- V9Nb2 [C2/m, #12], at 12 GPa: SCAN average DOS within approximately ±0.4 eV of the Fermi level 1.458 states/eV per atom
- LiAuH2 [R-3m, #166]: rVV10 harmonic mean of the directional hole effective masses 0.113 m0
- ordered Ga0.4Al0.6N [Imm2, #44], +2.25% shear strain between [001] and [100]: HSE06 computed band gap 4.41 eV; vs experiment: Ga0.4Al0.6N (alloy, P63mc): band gap 5.0 eV (film, 10 K, band-edge photoluminescence peak)
- ordered SnPbSe0.5Te1.5 [Cmmm, #65]: HSE06 atomic volume 32.4 Å³/atom
- LaGe [Cmcm]: r2SCAN length of lattice vector a 4.583 Å, b-axis length 13.84 Å, unit-cell parameter c 6.775 Å, ρ_calc 6.540 g cm⁻³, mean NN distance 2.899 Å, shortest interatomic distance involving La 3.170 Å; vs experiment: a = 4.559, b = 13.766, c = 6.745 Å (diffraction, on the paper's own axes)
- ordered GeS0.2Se0.6Te0.2 [R3m, #160], at 8 GPa: r2SCAN atomic volume 20.4 Å³/atom
- Co5Pt2Pd [R3m, #160], spins ferromagnetic: optPBE-vdW average DOS within approximately ±0.4 eV of the Fermi level 1.065 states/eV per atom, spin polarisation of the electronic states near the Fermi level -61.67 %, largest on-site spin moment 1.845 Bohr magnetons
- SmAu2Ge2 [I4/mmm]: PET-OMat-S (machine-learned potential) stiffness matrix element C44 24.46 GPa, polycrystalline Poisson's ratio ν (Hill average) 0.387, polycrystalline longitudinal elastic wave velocity vl 3.277 km s⁻¹, shear sound speed (polycrystalline) 1.407 km s⁻¹, Debye temperature (elastic) 172.6 K